NiCu4Sn (No. 186) by GGA-PBE → net magnetic moment μ 0.00 μB per atom
Li2HgFeF7 (Imma) by r²SCAN → net magnetic moment μ 0.00 μB per atom
CoMnAs2 (No. 31), at 12 GPa by LDA → net magnetic moment μ 0.22 μB per atom
YCo2Pb2 (No. 139) by RPBE → net magnetic moment μ 0.29 μB per atom
Mn2SSe (No. 21) by GGA-PBEsol → net magnetic moment μ 0.00 μB per atom
FeV2O5 (No. 63) by r²SCAN → net magnetic moment μ 0.79 μB per atom
Cu2Sc3GaO8 (No. 166), ε_biax = +3% in the (11-20) plane, all other strains zero by HSE → net magnetic moment μ 0.14 μB per atom
V2STe2 (No. 156), -3.6% (0001) biaxial strain by GGA-PBE → net magnetic moment μ 0.00 μB per atom
MnTe (P63/mmc), at 6 GPa by HSEsol → net magnetic moment μ 0.00 μB per atom
monoclinic CuF2, under uniaxial strain of -4.5% in the [001] direction, other dimensions fixed by GGA-PBE (remark: not the ground state) → net magnetic moment μ 0.33 μB per atom
ferrite (Fe) by GGA-PBEsol → net magnetic moment μ 2.09 μB per atom [measured: saturation moment per atom = 2.22 μB (magnetization)]
FeCl2, sheet by LDA → net magnetic moment μ 1.33 μB per atom
PtPdMn4 (No. 166) by RPBE (remark: not the ground state) → net magnetic moment μ 2.85 μB per atom
LaSc2FeO6 (R3) by r²SCAN → net magnetic moment μ 0.50 μB per atom
MnPd (No. 12), at 3 GPa by SCAN → net magnetic moment μ 0.00 μB per atom
VNbS2Se2 (No. 156), in the unit cell of MoNbS2Se2 by PBE+D3(BJ) → net magnetic moment μ 0.15 μB per atom